According to PBEsol, nickel trialuminide (C2/m) has a volume per atom of 13.9 Å³ per atom.
At the BLYP level, alumina (P6₃/mmc) (remark: without LO-TO splitting) shows a highest-frequency Γ mode without LO–TO splitting of 781 cm^-1. Measurements on Al2O3 (corundum, R-3c) find a highest zone-centre phonon of 751 cm⁻¹ (ceramic, Raman backscattering).
According to r²SCAN, LuSc2In2N5 (Imm2) has a direction-averaged hole mass mh (harmonic mean) of 0.475 m_0.
According to PET-OMat-S (machine-learned potential), BaNi3 (R-3m) has a G_Hill of 28.75 GPa, a VRH Young's modulus of 75.53 GPa, an elastic stiffness c11 of 166.7 GPa, an elastic stiffness c12 of 55.80 GPa, an elastic stiffness c13 of 20.53 GPa and an elastic stiffness c33 of 106.1 GPa.
According to LDA, Ge2SeTe (R3m) (+3% uniaxial strain along [1-100], other dimensions held) (remark: without LO-TO splitting) has a highest-frequency Γ mode without LO–TO splitting of 206 cm^-1.
According to PBEsol, Ra3BaO4 (Cmmm) has a Debye temperature from elastic wave velocities of 238.7 K.
At the rev-vdW-DF2 level, CdI2-type hafnium diselenide (remark: without LO-TO splitting) shows a highest-frequency Γ mode without LO–TO splitting of 215 cm^-1.
According to r²SCAN+D3(BJ), 4H-tin disulfide has a volume per atom of 23.0 Å³ per atom.
According to PBEsol, AgAuAl₂O₄ (P3̄m1) (m/n superlattice, m = 2, n = 2) has a direction-averaged hole mass mh (harmonic mean) of 1.056 m_0, a G_Hill of 68.14 GPa, a VRH Young's modulus of 181.7 GPa and a Hill-averaged Poisson ratio of 0.333.
At the r²SCAN level, ZrGa₂ (P6/mmm) (applied [0001]–[112̄0] shear of +4.5%) shows a density of states within about 0.2 eV of the Fermi energy of 0.173 states/eV per atom, a strain energy per atom of 9.403 meV/atom and a stress in shear of 3.786 GPa.
At the HSE06 level, ordered Sc₀.₅In₀.₅N (P4/nmm) (remark: doubtful: it includes the strain energy of another functional's geometry) shows an enthalpy of formation of -0.92 eV/atom.
At the PBEsol level, ordered Sc₀.₈Ga₀.₂N (Immm) (remark: doubtful) shows a direction-averaged optical dielectric constant of 10.80 and a n∞ (orientational average) of 3.286.
At the PET-OMAD-S (machine-learned potential) level, AuAgSn (P4/nmm) shows an enthalpy of formation of -0.12 eV/atom.
According to PET-OMat-S (machine-learned potential), ordered KYSe₁.₅S₀.₅ (Cm) has an enthalpy of formation of -1.77 eV/atom.
At the PBEsol level, InGaPAs (P3m1) (-1.6% biaxial strain in the (10-10) plane) (remark: without LO-TO splitting) shows a highest-frequency Γ mode without LO–TO splitting of 364 cm^-1.
According to mBJ, magnesium peroxide (Pa3̄) (+1.5% strain applied along the [001] axis) has a calculated VBM–CBM gap of 6.81 eV. In the lab, MgO2 (Pa-3) shows an optical gap of 4.41 eV (nanostructure, UV-Vis absorption).
According to PET-OMAD-S (machine-learned potential), RbNa2BN2 (I4/mmm) has a volume per atom of 15.7 Å³ per atom.
According to PBEsol+SOC, MoMn₂Pt (P4/mmm) (remark: doubtful) has a calculated VBM–CBM gap of 0.00 eV.
According to PBEsol, potassium azide (R3̄m) (applied [11̄00]–[112̄0] shear of +2.25%) has a lowest optical phonon frequency at Γ (imaginary shown as negative) of 125.3 cm^-1, a direction-averaged optical dielectric constant of 2.227 and a n∞ (orientational average) of 1.492. In experiments on unstrained KN3 (I4/mcm), the electronic permittivity is 2.3.
According to LDA, MgPt₂Sn (I4/mmm) (remark: without LO-TO splitting) has a highest-frequency Γ mode without LO–TO splitting of 271 cm^-1.
According to PBEsol, ordered In₀.₈Al₀.₂P₀.₆As₀.₄ (R3m) has a calculated VBM–CBM gap of 0.35 eV.
At the r²SCAN level, ordered BeS₀.₅Se₀.₅ (I4̄2d) (+1.6% strain applied along the [100] axis) shows a lowest optical phonon frequency at Γ (imaginary shown as negative) of 165.6 cm^-1, a direction-averaged lattice contribution to the thermal conductivity at room temperature of 53.26 W/m-K, a 300 K lattice thermal conductivity (LTC) transverse to the c axis of 51.55 W/m-K, a c-axis κ_lat at room temperature of 56.67 W/m-K and an isotropic average of the lattice thermal conductivity tensor at room temperature in the absence of isotopic disorder of 62.64 W/m-K.
According to r²SCAN, ordered Ba₁.₅Sr₀.₅HfSe₂S₂ (P1) has a direction-averaged optical dielectric constant of 4.615 and a n∞ (orientational average) of 2.148.
According to TM, V₃Mo₃Ge₂ (R32) has a density of states within about 0.2 eV of the Fermi energy of 0.423 states/eV per atom.
According to r²SCAN+D3(BJ), Nb₂S₃O (Pm) has a density of states within about 0.4 eV of the Fermi energy of 0.426 states/eV per atom and a Γ-point frequency of the computational cell's topmost phonon branch of 538.0 cm^-1.
According to r²SCAN, ordered Ga₁.₅Al₀.₅NAs (P3m1) has an enthalpy of formation of -0.31 eV/atom.
According to mTASK, Na₂BiH (I4mm) has a direction-averaged hole mass mh (harmonic mean) of 0.648 m_0.
At the PBEsol level, FrFeF₆ (R3̄m) shows an enthalpy of formation of -2.18 eV/atom.
At the Stillinger-Weber (force field) level, CdZn2S3 (I-4m2) (+1.5% biaxial strain in the (001) plane) shows a strain energy per atom of 3.713 meV/atom and a mean in-plane normal stress in the tension-positive convention of 1.843 GPa.
According to PBEsol, Ba₄PBiO (I4mm) (remark: without LO-TO splitting) has a highest-frequency Γ mode without LO–TO splitting of 290 cm^-1.
According to r²SCAN, RuGe2 (C2/m) (at 15 GPa) has a volume per atom of 14.4 Å³ per atom.
At the r²SCAN level, Li₂BaTe₂ (I4/mmm) shows a direction-averaged hole mass mh (harmonic mean) of 0.540 m_0.